Simulation summary

Q: What does PBE give for orthorhombic TiHfN2 in Pmmn (remark: without LO-TO splitting)?
A: The maximum zone-center phonon frequency (no LO-TO splitting) is 659 cm^-1.

Q: What does PBE give for wurtzite InSb (biaxial ε∥ = +1.2%, (11-20) plane) (remark: without LO-TO splitting)?
A: The maximum zone-center phonon frequency (no LO-TO splitting) is 165 cm^-1.
As measured, unstrained InSb (F-43m) has a highest zone-centre phonon of 184.8 cm⁻¹.

Task: estimate the PET-MAD-S 1.6 (machine-learned potential) result for Al2PSb in R3m (+1.6% biaxial strain in the (0001) plane, other dimensions held) (remark: without LO-TO splitting).
Answer: maximum zone-center phonon frequency (no LO-TO splitting) 395 cm^-1

Q: What does PET-OMat-S (machine-learned potential) give for Hg2SeTe in P3m1 (remark: without LO-TO splitting)?
A: The maximum zone-center phonon frequency (no LO-TO splitting) is 146 cm^-1.

Q: What does PBE give for stannite-type SnZnCu2Se4 (biaxially strained by +1.5% in the (100) plane, cell otherwise fixed) (remark: without LO-TO splitting)?
A: The maximum zone-center phonon frequency (no LO-TO splitting) is 205 cm^-1.
Experimentally, unstrained SnZnCu2Se4 (I-4) has a highest zone-centre phonon of 236 cm⁻¹ (powder, Raman).

Task: estimate the PET-OMAD-S (machine-learned potential) result for trigonal HgNa2Cl3 in P-3m1 (remark: without LO-TO splitting).
Answer: maximum zone-center phonon frequency (no LO-TO splitting) 210 cm^-1

Task: estimate the SevenNet-l3i5 (machine-learned potential) result for rhombohedral Al3Ni3WTi in R3m (remark: without LO-TO splitting).
Answer: maximum zone-center phonon frequency (no LO-TO splitting) 329 cm^-1

Task: estimate the PET-OMat-S (machine-learned potential) result for LiRh2As in Fm-3m (at 3 GPa) (remark: without LO-TO splitting).
Answer: maximum zone-center phonon frequency (no LO-TO splitting) 436 cm^-1

Task: estimate the PET-MAD-S 1.6 (machine-learned potential) result for cubic Ga2PdLi in Fm-3m (biaxially strained by +2.4% in the (001) plane, cell otherwise fixed) (remark: without LO-TO splitting).
Answer: maximum zone-center phonon frequency (no LO-TO splitting) 333 cm^-1

Task: estimate the PBE result for an atomically thin sheet of CdCaCl4 (in-plane uniaxial ε = -1.5%, ⊥ shortest lattice translation) (remark: without LO-TO splitting).
Answer: maximum zone-center phonon frequency (no LO-TO splitting) 269 cm^-1

Task: estimate the SevenNet-l3i5 (machine-learned potential) result for orthorhombic SnGeSiCO8 in Imm2 (remark: without LO-TO splitting).
Answer: maximum zone-center phonon frequency (no LO-TO splitting) 2534 cm^-1

Q: What does SevenNet-l3i5 (machine-learned potential) give for orthorhombic GeSnO4 in Cmmm (remark: without LO-TO splitting)?
A: The maximum zone-center phonon frequency (no LO-TO splitting) is 751 cm^-1.

Q: What does PBE give for cubic NiV2 in Fm-3m (at 3 gigapascals) (remark: without LO-TO splitting)?
A: The maximum zone-center phonon frequency (no LO-TO splitting) is 234 cm^-1.

Q: What does PET-OMat-S+D3(BJ) (machine-learned potential) give for trigonal PtSn2S6 in P-3m1 (remark: without LO-TO splitting)?
A: The maximum zone-center phonon frequency (no LO-TO splitting) is 360 cm^-1.

Q: What does BLYP give for Zr3Te2S in R32 (remark: without LO-TO splitting)?
A: The maximum zone-center phonon frequency (no LO-TO splitting) is 228 cm^-1.

Task: estimate the LDA result for CsCl-type ZnLa in Pm-3m (remark: without LO-TO splitting).
Answer: maximum zone-center phonon frequency (no LO-TO splitting) 119 cm^-1

Q: What does rev-vdW-DF2 give for alpha-BeBr2 (remark: without LO-TO splitting)?
A: The maximum zone-center phonon frequency (no LO-TO splitting) is 584 cm^-1.
In experiments on BeBr2 (Ibam), the highest zone-centre phonon is 585 cm⁻¹ (powder, Raman spectroscopy).

Task: estimate the MACE-MPA-0 (machine-learned potential) result for rhombohedral Zr5C2N3 in R-3m (remark: without LO-TO splitting).
Answer: maximum zone-center phonon frequency (no LO-TO splitting) 543 cm^-1

Q: What does PET-OMat-S+D3(BJ) (machine-learned potential) give for rhombohedral Al2O3 in R3m (remark: without LO-TO splitting)?
A: The maximum zone-center phonon frequency (no LO-TO splitting) is 857 cm^-1.
As measured, Al2O3 (corundum, R-3c) has a highest zone-centre phonon of 751 cm⁻¹ (ceramic, Raman backscattering).

Q: What does SevenNet-l3i5 (machine-learned potential) give for K2NbBiO6 in Fm-3m (remark: without LO-TO splitting)?
A: The maximum zone-center phonon frequency (no LO-TO splitting) is 772 cm^-1.

Q: What does rVV10 give for trigonal ScGe2GaTe5 in P3m1 (remark: without LO-TO splitting)?
A: The maximum zone-center phonon frequency (no LO-TO splitting) is 216 cm^-1.

Task: estimate the PET-MAD-S 1.6 (machine-learned potential) result for hexagonal NbHfCN in P-6m2 (remark: without LO-TO splitting).
Answer: maximum zone-center phonon frequency (no LO-TO splitting) 637 cm^-1

Q: What does PBE give for orthorhombic GaInPAs in Pmm2 (biaxial ε∥ = -0.75%, (001) plane) (remark: without LO-TO splitting)?
A: The maximum zone-center phonon frequency (no LO-TO splitting) is 310 cm^-1.

Q: What does PBEsol give for monoclinic Bi4PO4Cl in C2/m (remark: without LO-TO splitting)?
A: The maximum zone-center phonon frequency (no LO-TO splitting) is 487 cm^-1.

Q: What does PBEsol give for tetragonal Co2RhTa in P4/mmm (biaxial ε∥ = +1.5%, (100) plane) (remark: without LO-TO splitting)?
A: The maximum zone-center phonon frequency (no LO-TO splitting) is 248 cm^-1.

Task: estimate the LDA result for trigonal Mo2W in P-3m1 (remark: without LO-TO splitting).
Answer: maximum zone-center phonon frequency (no LO-TO splitting) 244 cm^-1

Q: What does PBEsol give for GeSi7 in Pmm2 (+4.5% shear strain between [100] and [010]) (remark: without LO-TO splitting)?
A: The maximum zone-center phonon frequency (no LO-TO splitting) is 503 cm^-1.

Q: What does r²SCAN give for stannite-type GaZn2CuS4 ([001] axis strained uniaxially by +2%) (remark: without LO-TO splitting)?
A: The maximum zone-center phonon frequency (no LO-TO splitting) is 353 cm^-1.

Task: estimate the PET-OMat-S (machine-learned potential) result for orthorhombic CoTaSi2 in Pmmm (remark: without LO-TO splitting).
Answer: maximum zone-center phonon frequency (no LO-TO splitting) 355 cm^-1

Q: What does r²SCAN give for triclinic Mo2GaLiO8 in P-1 (biaxially strained by -3.6% in the (010) plane, cell otherwise fixed) (remark: without LO-TO splitting)?
A: The maximum zone-center phonon frequency (no LO-TO splitting) is 1011 cm^-1.

Q: What does MACE-MPA-0 (machine-learned potential) give for monoclinic Pd5Pt3Ge8 in Pm (remark: without LO-TO splitting)?
A: The maximum zone-center phonon frequency (no LO-TO splitting) is 215 cm^-1.

Q: What does PBE give for InAlSb2 in P-4m2 (at 4 GPa) (remark: without LO-TO splitting)?
A: The maximum zone-center phonon frequency (no LO-TO splitting) is 325 cm^-1.